Simulation summary

When Ta2VMoP4 in No. 6 is calculated with PET-OMat-S (machine-learned potential), the frequency of the lowest Γ-point optical mode (negative values denote imaginary frequencies) is 107.9 cm^-1.
We ran DFT-PBEsol on TiNbCrN3 in P-3m1 (P-3m1 order with 33% unlike pairs) and found that its V/N is 9.4 Å³/atom.
When BiInSb2Te6 in No. 160 is calculated with PBE+D3(BJ), the V/N is 31.7 Å³/atom.
When TaNb2N3 in No. 187 (+0.75% biaxial strain in the (0001) plane) is calculated with PET-OMat-S (machine-learned potential), the V/N is 11.2 Å³/atom.
When Cd2BVO6 in No. 146 is calculated with DFT-r2SCAN (remark: doubtful: it includes the strain energy of another functional's geometry), the enthalpy of formation is -1.99 eV per atom.
We ran DFT-PBEsol on SbTaO4 in No. 65 and found that its frequency of the lowest Γ-point optical mode (negative values denote imaginary frequencies) is -191.7 cm^-1.
When ordered Sn0.125Si0.875 in No. 215 (-0.5% biaxial strain in the (001) plane) is calculated with MACE-MPA-0 (machine-learned potential), the strain energy Es is 0.422 meV per atom and the mean in-plane stress σ∥ (positive = tensile) is -0.607 GPa.
We ran EAM (force field) on Fe2PtPdNi4 in No. 47 (+2% biaxial strain in the (001) plane) and found that its strain energy Es is 3.243 meV per atom and its mean in-plane stress σ∥ (positive = tensile) is 1.947 GPa.
We ran PBE0@PBE on hexagonal Rb3Sb in P63/mmc and found that its theoretical energy band gap is 1.28 eV. Measurements on Rb3Sb (cubic) find a band gap of 1.0 eV (p-type).
When Ti2Ni2AlSb in R3m (-0.8% biaxial strain in the (0001) plane) is calculated with PET-OMat-S (machine-learned potential), the strain energy Es is 1.591 meV per atom and the mean in-plane stress σ∥ (positive = tensile) is -1.940 GPa.
We ran HSE03 on a 2D sheet of MoSe2 and found that its ionization potential is 5.60 eV.
We ran DFT-r2SCAN on Na3PdMnO4 in No. 63 and found that its highest spin moment of any atom is 3.610 μB.
We ran DFT (LDA) on MoSn4S10 in No. 164 (remark: doubtful: it includes the strain energy of another functional's geometry) and found that its enthalpy of formation is -0.49 eV per atom.
We ran DFT-PBE on ordered Sn0.125Si0.875C in No. 6 (+2.25% shear strain between [010] and [001]) and found that its average nearest-neighbor distance ⟨dNN⟩ is 1.902 Å, its shortest C–X distance (X in the first shell) is 1.829 Å and its longest C–neighbour distance in the first coordination sphere is 2.137 Å.
We ran MACE-MPA-0+D3(BJ) (machine-learned potential) on KNbO3 in Amm2 and found that its enthalpy of formation is -2.66 eV per atom. Experiment gives it a formation enthalpy of -1336 kJ/mol (orthorhombic perovskite, powder, 298 K, oxide melt solution calorimetry with thermochemical cycle).
We ran DFT (LDA) on MnP-type NiSi in Pnma (+0.8% biaxial strain in the (001) plane) and found that its V/N is 11.5 Å³/atom. Measurements on unstrained NiSi (Pnma) find a volume of 12.15 Å³/atom (diffraction).
When graphite (C) in No. 194 is calculated with vdW-DF-cx, the V/N is 8.5 Å³/atom. Measurements on it find a volume of 8.82 Å³/atom (diffraction).
When a 2D sheet of ordered BiBr0.5I0.5Cl2 (+1% biaxial strain in its plane) is calculated with RPBE (remark: doubtful), the electron affinity χ is 4.34 eV.
We ran BLYP on ordered KBr0.5I0.5 in No. 123 and found that its enthalpy of formation is -1.90 eV per atom.
We ran DFT-PBEsol on Ni2Sn in No. 194 (at 10 GPa) and found that its V/N is 12.8 Å³/atom.
When Sn7PbO8 in No. 8 is calculated with rev-vdW-DF2, the enthalpy of formation is -1.32 eV per atom.
We ran DFT (LDA) on Rh2Cu in No. 140 (remark: doubtful: it includes the strain energy of another functional's geometry) and found that its enthalpy of formation is 0.36 eV per atom.
When ordered Cd0.75Zn0.25Te in No. 65 is calculated with PET-MAD-S 1.6 (machine-learned potential), the V/N is 27.5 Å³/atom.
We ran PET-OMat-S (machine-learned potential) on ordered Si0.5Ge0.5 in No. 194 and found that its V/N is 18.4 Å³/atom.